- WCu$_2$S$_4$ (P-42m, No. 111): r2SCAN+rVV10 and r2SCAN peak center of the strongest Raman line 460 cm⁻¹, integrated intensity of the strongest Raman line as a percentage of the total 48, Raman scattering efficiency of the most intense mode 1900 ×10⁻⁹ per cm per sr, combined scattering efficiency of all Raman-active modes 4100 ×10⁻⁹ per cm per sr, average ion-clamped dielectric constant 5.81
- Sr$_9$As$_4$S$_{15}$ (R3m, No. 160): r2SCAN+rVV10 and r2SCAN peak center of the strongest Raman line 369 cm⁻¹, integrated intensity of the strongest Raman line as a percentage of the total 15, Raman scattering efficiency of the most intense mode 680 ×10⁻⁹ per cm per sr, combined scattering efficiency of all Raman-active modes 4600 ×10⁻⁹ per cm per sr, average ion-clamped dielectric constant 5.09
- AuCaSrSb (F-43m, No. 216): r2SCAN+rVV10 and r2SCAN peak center of the strongest Raman line 154 cm⁻¹, integrated intensity of the strongest Raman line as a percentage of the total 64, Raman scattering efficiency of the most intense mode 11000 ×10⁻⁹ per cm per sr, combined scattering efficiency of all Raman-active modes 17000 ×10⁻⁹ per cm per sr, average ion-clamped dielectric constant 23.21
- TaTiLaO$_6$ (C2, No. 5): r²SCAN peak center of the strongest Raman line 625 cm⁻¹, integrated intensity of the strongest Raman line as a percentage of the total 10, Raman scattering efficiency of the most intense mode 120 ×10⁻⁹ per cm per sr, combined scattering efficiency of all Raman-active modes 1100 ×10⁻⁹ per cm per sr, average ion-clamped dielectric constant 4.59
- Mn3Si (Fm-3m): r²SCAN peak center of the strongest Raman line 299 cm⁻¹
- beta-TeO2 (Pbca): r2SCAN+rVV10 and r2SCAN peak center of the strongest Raman line 677 cm⁻¹, integrated intensity of the strongest Raman line as a percentage of the total 32, Raman scattering efficiency of the most intense mode 950 ×10⁻⁹ per cm per sr, combined scattering efficiency of all Raman-active modes 3000 ×10⁻⁹ per cm per sr, average ion-clamped dielectric constant 4.54; vs measured: TeO2 (alpha, tetragonal paratellurite, P41212): electronic permittivity 5.38 (single crystal, along c, 300 K, FT-IR reflectance)
- KCa4(BO3)3 (Ama2): r²SCAN peak center of the strongest Raman line 937 cm⁻¹, integrated intensity of the strongest Raman line as a percentage of the total 25, Raman scattering efficiency of the most intense mode 19 ×10⁻⁹ per cm per sr, combined scattering efficiency of all Raman-active modes 75 ×10⁻⁹ per cm per sr, average ion-clamped dielectric constant 2.99
- C$_4$H$_{12}$AgNS$_5$ (Cc, No. 9): r2SCAN+rVV10 and r2SCAN peak center of the strongest Raman line 249 cm⁻¹, integrated intensity of the strongest Raman line as a percentage of the total 21, Raman scattering efficiency of the most intense mode 560 ×10⁻⁹ per cm per sr, combined scattering efficiency of all Raman-active modes 2700 ×10⁻⁹ per cm per sr, average ion-clamped dielectric constant 3.49
- AlLi$_3$GeO$_5$ (Pna2$_1$, No. 33): r²SCAN peak center of the strongest Raman line 505 cm⁻¹, integrated intensity of the strongest Raman line as a percentage of the total 14, Raman scattering efficiency of the most intense mode 21 ×10⁻⁹ per cm per sr, combined scattering efficiency of all Raman-active modes 150 ×10⁻⁹ per cm per sr, average ion-clamped dielectric constant 2.77
- TaSm$_3$O$_7$ (C222$_1$, No. 20): r²SCAN peak center of the strongest Raman line 771 cm⁻¹, integrated intensity of the strongest Raman line as a percentage of the total 17, Raman scattering efficiency of the most intense mode 100 ×10⁻⁹ per cm per sr, combined scattering efficiency of all Raman-active modes 610 ×10⁻⁹ per cm per sr, average ion-clamped dielectric constant 4.31
- LiSbF$_4$ (P2$_1$3, No. 198): r²SCAN peak center of the strongest Raman line 568 cm⁻¹, integrated intensity of the strongest Raman line as a percentage of the total 36, Raman scattering efficiency of the most intense mode 79 ×10⁻⁹ per cm per sr, combined scattering efficiency of all Raman-active modes 220 ×10⁻⁹ per cm per sr, average ion-clamped dielectric constant 2.55
- brookite (TiO$_2$): r²SCAN peak center of the strongest Raman line 154 cm⁻¹, integrated intensity of the strongest Raman line as a percentage of the total 26, Raman scattering efficiency of the most intense mode 2100 ×10⁻⁹ per cm per sr, combined scattering efficiency of all Raman-active modes 7900 ×10⁻⁹ per cm per sr, average ion-clamped dielectric constant 6.37; vs measured: TiO2 (rutile, P42/mnm): electronic permittivity 7.33 (low temperature)
- Ga$_4$BaSe$_7$ (Pc, No. 7): r2SCAN+rVV10 and r2SCAN peak center of the strongest Raman line 181 cm⁻¹, integrated intensity of the strongest Raman line as a percentage of the total 27, Raman scattering efficiency of the most intense mode 1800 ×10⁻⁹ per cm per sr, combined scattering efficiency of all Raman-active modes 6700 ×10⁻⁹ per cm per sr, average ion-clamped dielectric constant 6.36
- BaZnBe$_2$B$_2$O$_6$F$_2$ (P-3, No. 147): r²SCAN peak center of the strongest Raman line 233 cm⁻¹, integrated intensity of the strongest Raman line as a percentage of the total 28, Raman scattering efficiency of the most intense mode 11 ×10⁻⁹ per cm per sr, combined scattering efficiency of all Raman-active modes 40 ×10⁻⁹ per cm per sr, average ion-clamped dielectric constant 2.89
- Hf$_3$Ba$_4$S$_{10}$ (I4/mmm, No. 139): r2SCAN+rVV10 and r2SCAN peak center of the strongest Raman line 344 cm⁻¹, integrated intensity of the strongest Raman line as a percentage of the total 49, Raman scattering efficiency of the most intense mode 590 ×10⁻⁹ per cm per sr, combined scattering efficiency of all Raman-active modes 1200 ×10⁻⁹ per cm per sr, average ion-clamped dielectric constant 6.98
- Rh$_2$HfMg (Fm-3m, No. 225): r²SCAN peak center of the strongest Raman line 182 cm⁻¹
- Li7TaO6 (R3): r²SCAN peak center of the strongest Raman line 757 cm⁻¹, integrated intensity of the strongest Raman line as a percentage of the total 31, Raman scattering efficiency of the most intense mode 45 ×10⁻⁹ per cm per sr, combined scattering efficiency of all Raman-active modes 150 ×10⁻⁹ per cm per sr, average ion-clamped dielectric constant 3.24
- Sn$_2$MgO$_3$ (Pnma, No. 62): r²SCAN peak center of the strongest Raman line 84 cm⁻¹, integrated intensity of the strongest Raman line as a percentage of the total 14, Raman scattering efficiency of the most intense mode 940 ×10⁻⁹ per cm per sr, combined scattering efficiency of all Raman-active modes 6700 ×10⁻⁹ per cm per sr, average ion-clamped dielectric constant 6.43
- Al$_3$CuP$_2$Se$_2$ (P-4m2, No. 115): r²SCAN peak center of the strongest Raman line 455 cm⁻¹, integrated intensity of the strongest Raman line as a percentage of the total 35, Raman scattering efficiency of the most intense mode 800 ×10⁻⁹ per cm per sr, combined scattering efficiency of all Raman-active modes 2300 ×10⁻⁹ per cm per sr, average ion-clamped dielectric constant 7.16
- Cu3VTe3S (R3m): r²SCAN peak center of the strongest Raman line 217 cm⁻¹, integrated intensity of the strongest Raman line as a percentage of the total 39, Raman scattering efficiency of the most intense mode 11000 ×10⁻⁹ per cm per sr, combined scattering efficiency of all Raman-active modes 27000 ×10⁻⁹ per cm per sr, average ion-clamped dielectric constant 9.48
- Ag$_2$BaSiTe$_3$S (Cm, No. 8): r2SCAN+rVV10 and r2SCAN peak center of the strongest Raman line 222 cm⁻¹, integrated intensity of the strongest Raman line as a percentage of the total 46, Raman scattering efficiency of the most intense mode 3000 ×10⁻⁹ per cm per sr, combined scattering efficiency of all Raman-active modes 6500 ×10⁻⁹ per cm per sr, average ion-clamped dielectric constant 7.54
- GaScBa$_2$S$_5$ (Cmc2$_1$, No. 36): r2SCAN+rVV10 and r2SCAN peak center of the strongest Raman line 378 cm⁻¹, integrated intensity of the strongest Raman line as a percentage of the total 10, Raman scattering efficiency of the most intense mode 150 ×10⁻⁹ per cm per sr, combined scattering efficiency of all Raman-active modes 1500 ×10⁻⁹ per cm per sr, average ion-clamped dielectric constant 5.36
- InGa7N8 (Cm): r²SCAN peak center of the strongest Raman line 514 cm⁻¹, integrated intensity of the strongest Raman line as a percentage of the total 15, Raman scattering efficiency of the most intense mode 47 ×10⁻⁹ per cm per sr, combined scattering efficiency of all Raman-active modes 310 ×10⁻⁹ per cm per sr, average ion-clamped dielectric constant 5.70
- La3SbO3 (C2/m): r²SCAN peak center of the strongest Raman line 265 cm⁻¹, integrated intensity of the strongest Raman line as a percentage of the total 23, Raman scattering efficiency of the most intense mode 3400 ×10⁻⁹ per cm per sr, combined scattering efficiency of all Raman-active modes 15000 ×10⁻⁹ per cm per sr, average ion-clamped dielectric constant 8.02
- Zn2TaN3 (Cmc21): r²SCAN peak center of the strongest Raman line 819 cm⁻¹, integrated intensity of the strongest Raman line as a percentage of the total 56, Raman scattering efficiency of the most intense mode 760 ×10⁻⁹ per cm per sr, combined scattering efficiency of all Raman-active modes 1400 ×10⁻⁹ per cm per sr, average ion-clamped dielectric constant 6.35
- TmH$_2$ (Fm-3m, No. 225): r²SCAN peak center of the strongest Raman line 1203 cm⁻¹
- NiNa$_2$O$_2$ (Cmc2$_1$, No. 36): r2SCAN+U and r2SCAN peak center of the strongest Raman line 484 cm⁻¹, integrated intensity of the strongest Raman line as a percentage of the total 15, Raman scattering efficiency of the most intense mode 56 ×10⁻⁹ per cm per sr, combined scattering efficiency of all Raman-active modes 370 ×10⁻⁹ per cm per sr, average ion-clamped dielectric constant 3.70
- Zn2HfO4 (C2/m): r²SCAN peak center of the strongest Raman line 84 cm⁻¹, integrated intensity of the strongest Raman line as a percentage of the total 39, Raman scattering efficiency of the most intense mode 68 ×10⁻⁹ per cm per sr, combined scattering efficiency of all Raman-active modes 170 ×10⁻⁹ per cm per sr, average ion-clamped dielectric constant 3.90
- SrSi$_6$N$_8$ (Imm2, No. 44): r²SCAN peak center of the strongest Raman line 958 cm⁻¹, integrated intensity of the strongest Raman line as a percentage of the total 13, Raman scattering efficiency of the most intense mode 21 ×10⁻⁹ per cm per sr, combined scattering efficiency of all Raman-active modes 160 ×10⁻⁹ per cm per sr, average ion-clamped dielectric constant 4.29
- ordered Mg$_{0.75}$Cd$_{0.25}$S (P-43m, No. 215): r²SCAN peak center of the strongest Raman line 83 cm⁻¹, integrated intensity of the strongest Raman line as a percentage of the total 66, Raman scattering efficiency of the most intense mode 140 ×10⁻⁹ per cm per sr, combined scattering efficiency of all Raman-active modes 220 ×10⁻⁹ per cm per sr, average ion-clamped dielectric constant 4.13
- BeZnTe$_2$ (Pna2$_1$, No. 33): r2SCAN+rVV10 and r2SCAN peak center of the strongest Raman line 136 cm⁻¹, integrated intensity of the strongest Raman line as a percentage of the total 37, Raman scattering efficiency of the most intense mode 460 ×10⁻⁹ per cm per sr, combined scattering efficiency of all Raman-active modes 1200 ×10⁻⁹ per cm per sr, average ion-clamped dielectric constant 7.30
- Mo$_3$La$_2$O$_{12}$ (P-42$_1$m, No. 113): r²SCAN peak center of the strongest Raman line 963 cm⁻¹, integrated intensity of the strongest Raman line as a percentage of the total 19, Raman scattering efficiency of the most intense mode 170 ×10⁻⁹ per cm per sr, combined scattering efficiency of all Raman-active modes 880 ×10⁻⁹ per cm per sr, average ion-clamped dielectric constant 3.17